Simulation summary

Crystal, Symmetry, System, Method, Remark, Result, measured
ordered Si0.25Ge1.75Mo, "Pm, No. 6", +0.5% biaxial strain in the (001) plane, PBEsol, -, average DOS within approximately ±0.4 eV of the Fermi level 0.140 states/eV per atom; total energy per atom referenced to zero strain 0.722 meV per atom; mean in-plane stress (negative in compression) 1.791 GPa, -
ordered SnS1.25Se0.75, "Cm, No. 8", Cm order with 46% unlike pairs, PBE+D3, doubtful: it includes the strain energy of another functional's geometry, formation energy per atom -0.44 eV/atom, -
HfOS, "P213, No. 198", "+1.5% biaxial strain in the (001) plane, other dimensions held", PBE0@PBE, -, calculated smallest direct gap 5.579 eV, -
Zn2SrPAs, "P3m1, No. 156", -, MACE-MPA-0 (machine-learned potential), -, C44 26.13 GPa; Poisson's ratio νH in the Hill approximation 0.282; longitudinal wave speed cL in a polycrystal 4.628 km s⁻¹; vt (polycrystal) 2.548 km s⁻¹; Debye temperature from elastic constants 301.8 K, -
AgCuCo, P3m1, -, LDA (VWN), not the ground state, average DOS within approximately ±0.2 eV of the Fermi level 0.922 states/eV per atom; avg. Fermi velocity vF 3.506 10⁵ m/s; spin polarization near EF -64.71 %; maximum atom-resolved spin moment 1.610 μ_B, -
Ge4SSe2Te, Pm, +0.75% uniaxial strain along [100], PBE0@PBE, -, calculated smallest direct gap 1.928 eV, -
CdSiN2, "P-6m2, No. 187", -, r2SCAN+D3(BJ), -, average DOS within approximately ±0.2 eV of the Fermi level 0.384 states/eV per atom; avg. Fermi velocity vF 4.010 10⁵ m/s, -
scandium bismuth ruthenium oxide ScBi2RuO6, "R3, No. 146", -, SevenNet-l3i5 (machine-learned potential), -, volume 13.4 A^3/atom, -
double perovskite Ba2NiMoO6, Fm-3m, -, PBE+U, -, net magnetization 0.20 μ_B/atom, -
ordered In0.25Sc0.375Al0.375N, "Pm, No. 6", -, PBEsol, -, electron effective mass m* 0.28 m_0, -
SnHfO2S2, "Cmmm, No. 65", at 16 GPa, PBEsol, -, average DOS within approximately ±0.2 eV of the Fermi level 0.137 states/eV per atom, -
SnPb3Te4, Pm-3m, -, MACE-MPA-0 (machine-learned potential), without LO-TO splitting, ω_max(Γ) 72 1/cm, "Sn0.25Pb0.75Te (alloy, Fm-3m): highest zone-centre phonon = 35.7 cm⁻¹ (film, 300 K, infrared reflectivity)"